WSTe (Pm), nanosheet, 2 layers / rVV10 / valence band maximum below the vacuum level: 4.95 eV
TaRb₂FrTe₄(001) surface (I-42m), 9.2 Å film / DFT (r2SCAN) / electron affinity χ: 3.21 eV
La2NiRuO6 (P21/c) / DFT (r2SCAN) / V/N: 12.3 Å³ per atom; vs measured: volume 12.25 Å³/atom (diffraction)
TaCs₂Br₆(0001) surface (P-3m1), 6.3 Å film / DFT-PBEsol / calculated band-gap energy: 0.00 eV
4Hc-tantalum(IV) selenide, Sn_Ta (site 1 of 2), 1 in 12 / r2SCAN+D3(BJ) / substitution energy E_sub: 3.50 eV
Ba2Sr8Mg (C2/m), (110) surface, 6.1 Å film / DFT (r2SCAN) / surface formation energy: 0.42 J m-2
Ga₂PdRu(110) surface (Fm-3m), 4.3 Å film / hybrid DFT (HSE06) / E_vac − E_F: 4.62 eV
SnZnCoO₄ (Imma), Sn_Co⁰, 28-atom cell / DFT (r2SCAN) (remark: doubtful: the moment doesn't fit the electron count, so bands are partly filled on this k-mesh) / net spin magnetic moment per cell: 7.761 μB / maximum local spin moment: 2.460 μB
BaNiGe (Cmce), (001) surface, 3.9 Å film / DFT-PBEsol / electron affinity χ: 3.84 eV
IrAl2 (Cmcm), (001) surface, 7.1 Å film / DFT-PBEsol / E_vac − E_F: 4.49 eV
PbBrI (R-3m), Te_I, 1 in 8 / DD-PBE0 / calculated widest DOS gap near the Fermi level E_F: 1.986 eV / calculated HOMO-LUMO gap: 0.445 eV / net spin magnetic moment per cell: 1 μB / maximum local spin moment: 0.380 μB
GaNiFe₂(110) surface (F-43m), 8.0 Å film / PBEsol+DMFT / largest persistent d-electron local moment in the paramagnet: 2.575 μB / largest equal-time local magnetic moment of any d shell: 2.775 μB